| Formula | Space group | System | Theory | Remark | Result | measured |
|---|---|---|---|---|---|---|
| ordered Co3Ge0.4Si0.6 | P4/mmm, #123 | - | r2SCAN meta-GGA | - | D_calc 8.30 g/cc; decomposition energy (negative if stable) 37 meV per atom; cohesive energy 4.76 eV atom⁻¹; total DOS at the Fermi energy 0.57 per eV per atom | - |
| Ni2ZrSb | P63/mmc | compare: mixture | PBEsol against the same mixture relaxed again | - | PBEsol decomposition energy ΔE_decomp (compound minus competing-phase mixture) -14 meV per atom | - |
| BiLiO2 | Ibam, #72 | - | HSE06 hybrid DFT | - | calculated minimum vertical gap between the valence and conduction bands 3.17 eV | - |
| SrLaInS4 | Pnma | - | r2SCAN+rVV10 | - | calculated minimum vertical gap between the valence and conduction bands 2.15 eV | - |
| SnLa2 | I4/mmm, #139 | - | r2SCAN+rVV10 | - | ΔHf -0.72 eV atom⁻¹ | - |
| Nb12Ta6LiC15S6 | P-31m, #162 | - | r2SCAN meta-GGA | - | weighted surface energy of the Wulff shape 0.59 J/m²; largest {hkl} Wulff area fraction 76 %; equilibrium crystal shape (ECS) flatness 6.28; equilibrium crystal shape (ECS) elongation 1; ECS sphericity 0.54; E_form (5 nm NP) -0.727 eV atom⁻¹ | - |
| VCaRbO4 | P21/m, #11 | - | r2SCAN+U ΔSCF, scaled to measurement | - | estimated energy of the first Ce³⁺ 4f–5d absorption band 3.04 eV | - |
| (3 0 -1)-oriented Ga2Ag2Te3S surface | C2, #5 | - | r2SCAN+rVV10 | - | surface energy 0.46 J/m² | - |
| NbBa2TlO6 | Fm-3m, #225 | - | r2SCAN meta-GGA | - | ΔHf -2.61 eV atom⁻¹ | - |
| LiCuAl2S4 | Pc | - | a fit to the RPA's screening (on r2SCAN's bands) | - | range-separation parameter 1.25 Å⁻¹ | - |
| γ-Y2Si2O7 | P21/c | - | r2SCAN+U, at the ground state's structure | - | estimated energy of the trivalent cerium 5d state below the bottom of the conduction band 0.70 eV | - |
| Sn4CdSe5 | P3m1, #156 | - | HSE06 hybrid DFT | - | calculated energy gap 0.64 eV | - |
| BaSiN2 | Cmce, #64 | - | evGW0 | - | calculated energy gap 4.79 eV | band gap 4.1 eV (powder, diffuse reflectance) |
| HfCa6O8 | Fm-3m, #225 | - | r2SCAN meta-GGA | - | net spin moment 0.00 Bohr magnetons per atom | - |
| ordered Ga0.2Al0.8P | Cmc21, #36 | H interstitial defect | the study of a defect (r2SCAN+rVV10, against HSE06's band edges) | - | defect formation energy at mid-gap under the most favorable growth conditions 2.07 eV | - |
| Ba3Sr(O2)4 | Cmmm | element: O | an NMR calculation (GIPAW in r2SCAN-L, calibrated on measured shifts) | - | mean δ_iso(¹⁷O) 292 ppm | - |
| AlNiCo3Si3 | Pm, #6 | - | r2SCAN meta-GGA | - | bulk elastic modulus 181 GPa | - |
| SnHfOs2 | Fm-3m, #225 | - | r2SCAN+rVV10 | - | ΔHf -0.34 eV atom⁻¹ | - |
| NiRh2 | Immm | - | r2SCAN meta-GGA | - | largest site-resolved magnetic moment 0.83 μB; saturation magnetic polarisation Js 0.52 T; spin polarization ratio at the Fermi energy (absolute value) 21 %; energetic preference for ferromagnetism over the lowest-lying alternative ordering 6 meV per magnetic atom | - |
| MoCaB4 | Pbam, #55 | - | r2SCAN meta-GGA | - | D_calc 4.68 g/cc; decomposition energy (negative if stable) 71 meV per atom; cohesive energy 5.81 eV atom⁻¹; total DOS at the Fermi energy 0.10 per eV per atom | - |
| (0001)-oriented Zr8N9 surface | P-3m1, #164 | - | r2SCAN meta-GGA | - | work function Φ 5.57 eV | - |
| (11-20)-oriented D019 Fe3Ge surface | P63/mmc, #194 | - | r2SCAN meta-GGA | - | surface energy 1.81 J/m² | - |
| AlBe2Gd3O8 | P21/c, #14 | - | r2SCAN meta-GGA | - | ΔHf -3.39 eV atom⁻¹ | - |
| Ni (nickel) | P4132, #213 | - | r2SCAN meta-GGA | - | net spin moment 0.71 Bohr magnetons per atom | Ni (fcc, Fm-3m): saturation moment per atom 0.61 μB (0 K) |
| PdRhBa2 | R-3m, #166 | - | r2SCAN meta-GGA | - | bulk elastic modulus 15 GPa | - |
| (1 0 1)-oriented CaCs2SiO4 surface | I-4, #82 | - | r2SCAN meta-GGA | may be polar | surface energy 0.60 J/m² | - |
| Zn6KS6Cl | Pmn21, #31 | - | r2SCAN+rVV10 | - | D_calc 3.69 g/cc; decomposition energy (negative if stable) 56 meV per atom; cohesive energy 3.29 eV atom⁻¹ | - |
| AcAsS | P4mm, #99 | - | r2SCAN meta-GGA | - | ΔHf -1.87 eV atom⁻¹ | - |
| (0 1 1)-oriented BiSr2O4 surface | Pbam, #55 | - | r2SCAN+rVV10 | - | surface energy 0.81 J/m² | - |
| TcBr3 (technetium(III) bromide) | Pmmn, #59 | - | r2SCAN+rVV10 | - | V/N 27.3 Å^3/atom | volume 26.39 Å³/atom (149 K, diffraction) |
| MoNb2Ba2KO9 | P-3m1, #164 | - | r2SCANh | - | net spin moment 0.00 Bohr magnetons per atom | - |
| ScAlB2O6 | P2/c, #13 | - | r2SCAN meta-GGA | - | modulus of elasticity in shear 106 GPa; Young's modulus E 269 GPa | - |